Calculated properties

Ni3AgSb2Bi (Cm) (+1.5% uniaxial strain along [001], other dimensions held) was studied in PBEsol, where its N(E) within ~0.2 eV of E$_F$ equals 0.469 states/eV per atom, its strain energy equals 2.108 meV/atom and its uniaxial stress (+ tensile, − compressive) equals 2.497 GPa.

Within r2SCAN, Hg$_2$CdSn$_2$S$_5$ (#160) is found to have a N(E) within ~0.2 eV of E$_F$ of 0.175 states/eV per atom.

Within r2SCAN, Zn$_2$SnAs$_3$ (#8) is found to have a N(E) within ~0.2 eV of E$_F$ of 0.399 states/eV per atom.

MgIr$_2$Sn$_2$ (#59) was studied in HSE06, where its N(E) within ~0.2 eV of E$_F$ equals 0.326 states/eV per atom.

Ge3Pb4C3 (R3m) was studied in BLYP, where its N(E) within ~0.2 eV of E$_F$ equals 0.352 states/eV per atom.

Mg$_4$RhNi$_2$Ag (#166) was studied in r2SCAN, where its N(E) within ~0.2 eV of E$_F$ equals 0.502 states/eV per atom.

Within LDA, Ag$_2$CuSnS$_4$ (#121) is found to have a N(E) within ~0.2 eV of E$_F$ of 0.599 states/eV per atom.

Fe$_2$Co (#164) (-2.4% biaxial strain in the (0001) plane) was studied in WC, where its N(E) within ~0.2 eV of E$_F$ equals 0.873 states/eV per atom, its mean Fermi speed equals 3.482 10⁵ m/s, its spin polarization P close to the Fermi level equals -23.07 %, its maximum local spin moment equals 2.429 Bohr magnetons, its magnetocrystalline anisotropy energy (positive for an easy axis) equals 0.114 meV/atom and its magnetocrystalline anisotropy energy per unit volume (positive values favor an easy axis) equals 1.722 MJ/m³.

Within TM, ZrMnGaC (#187) (on the lattice of TiMnGaC) is found to have a N(E) within ~0.2 eV of E$_F$ of 0.577 states/eV per atom, a spin polarization P close to the Fermi level of -16.26 % and a maximum local spin moment of 1.271 Bohr magnetons.

Within LDA, Co3CuO (Pm-3m) is found to have a N(E) within ~0.2 eV of E$_F$ of 1.295 states/eV per atom, a spin polarization P close to the Fermi level of -84.19 % and a maximum local spin moment of 1.166 Bohr magnetons.

Within r2SCAN, gamma-MoC (-0.75% biaxial strain in the (0001) plane) is found to have a N(E) within ~0.2 eV of E$_F$ of 0.193 states/eV per atom, a mean Fermi speed of 5.846 10⁵ m/s, a strain energy of 2.929 meV/atom and a direction-averaged in-plane stress σ$_{ip}$ (positive for tension) of -6.225 GPa.

BaPt$_3$Cu$_2$ (#191) (+2.4% uniaxial strain along [0001]) was studied in LDA, where its N(E) within ~0.2 eV of E$_F$ equals 0.432 states/eV per atom, its strain energy equals 5.554 meV/atom and its uniaxial stress (+ tensile, − compressive) equals 4.723 GPa.

Within BEEF-vdW, Cu2HgSnSTe3 (Cm) (+3% uniaxial strain along [010], other dimensions held) is found to have a N(E) within ~0.2 eV of E$_F$ of 0.069 states/eV per atom.

A15 V$_3$Pt (+2% biaxial strain in the (001) plane) was studied in r2SCAN, where its N(E) within ~0.2 eV of E$_F$ equals 1.391 states/eV per atom, its strain energy equals 15.38 meV/atom and its direction-averaged in-plane stress σ$_{ip}$ (positive for tension) equals 8.928 GPa.

Within r2SCAN, CrRh (#51) is found to have a N(E) within ~0.2 eV of E$_F$ of 1.016 states/eV per atom and a mean Fermi speed of 3.543 10⁵ m/s.

Within LDA, AgCu$_6$ (#166) is found to have a N(E) within ~0.2 eV of E$_F$ of 0.291 states/eV per atom.

TiCr$_2$ (#227) (-1.2% uniaxial strain along [111]) was studied in MGGAC (remark: doubtful: the k-mesh, or the interpolation on it, may be too coarse), where its N(E) within ~0.2 eV of E$_F$ equals 0.476 states/eV per atom.

Within AM05, W$_3$Ni (#223) is found to have a N(E) within ~0.2 eV of E$_F$ of 1.041 states/eV per atom.

Within HSE06, NpPt (#63) (+3% biaxial strain in the (001) plane, other dimensions held) (remark: doubtful: the cell isn't fully relaxed) is found to have a N(E) within ~0.2 eV of E$_F$ of 0.535 states/eV per atom, a spin polarization P close to the Fermi level of 13.83 %, a maximum local spin moment of 3.847 Bohr magnetons, a strain energy of 23.59 meV/atom and a direction-averaged in-plane stress σ$_{ip}$ (positive for tension) of 5.096 GPa.

Within PBEsol, CsCl-type NiAl is found to have a N(E) within ~0.2 eV of E$_F$ of 0.417 states/eV per atom, a mean Fermi speed of 7.295 10⁵ m/s, an isotropic shear modulus μ (Hill approximation) of 77.70 GPa, a VRH Young's modulus of 202.8 GPa, an elastic stiffness coefficient c$_{11}$ of 221.4 GPa and an elastic stiffness coefficient c$_{12}$ of 148.8 GPa. When it is measured, the shear modulus is 70 GPa (single crystal, aggregate average of measured single-crystal constants), the Young's modulus is 193 GPa (polycrystal, 295 K), the C11 is 211.5 GPa (single crystal) and the C12 is 135.4 GPa (single crystal).

TiMo2Al2 (P4/mbm) (-3.6% biaxial strain in the (110) plane) was studied in PBEsol, where its N(E) within ~0.2 eV of E$_F$ equals 0.394 states/eV per atom, its strain energy equals 49.11 meV/atom and its direction-averaged in-plane stress σ$_{ip}$ (positive for tension) equals -15.07 GPa.

Within PBEsol, RaIrNiSe$_6$ (#187) is found to have a N(E) within ~0.2 eV of E$_F$ of 0.496 states/eV per atom.

Within LDA (VWN), Ni3In2Bi (P6/mmm) (+1.5% biaxial strain in the (0001) plane) is found to have a N(E) within ~0.2 eV of E$_F$ of 0.742 states/eV per atom.

Within HISS, Co$_2$Ni$_2$Cu$_3$ (#44) is found to have a N(E) within ~0.2 eV of E$_F$ of 0.284 states/eV per atom, a spin polarization P close to the Fermi level of -25.34 % and a maximum local spin moment of 2.292 Bohr magnetons.